Q: What does LDA give for MgSb2O6 (magnesium antimonate) (C2/m, no. 12)?
A: The volume is 12.3 Å³ per atom.
Experiment gives MgSb2O6 (P42/mnm) a volume of 10.97 Å³/atom (diffraction).

Task: estimate the HSE06 result for C3Si3Sn2 (Pm, no. 6) (under biaxial strain of +0.5% in the (100) plane).
Answer: density of states within about 0.2 eV of the Fermi level 0.157 states/eV per atom, energy relative to the unstrained cell 0.492 meV/atom and mean in-plane stress, positive in tension 1.111 GPa

Q: What does r2SCAN give for Ga4As3P (P-43m)?
A: The computed band gap is 1.28 eV.
In experiments on Ga4As3P (alloy, F-43m), the band gap is 1.72 eV (film, photoluminescence).

Task: estimate the PBEsol result for Al2As2InSb (P3m1, no. 156).
Answer: elastic Debye temperature 287.6 K

Q: What does LDA give for GaLuN5Sc3 (R3m, no. 160) (remark: doubtful: it includes the strain energy of another functional's geometry)?
A: The energy of formation is -1.86 eV per atom.

Task: estimate the PBEsol result for BIrNi2Zn (P4/mmm, no. 123).
Answer: lowest optical phonon at the zone centre (negative if imaginary) 81.21 cm⁻¹

Q: What does PBEsol give for ordered Hf0.75Ti0.25RhBi (P-43m, no. 215)?
A: The mean electron mass is 0.28 electron masses.

Task: estimate the PBEsol result for ClS2ScSr (C2/m, no. 12).
Answer: mean electron mass 0.66 electron masses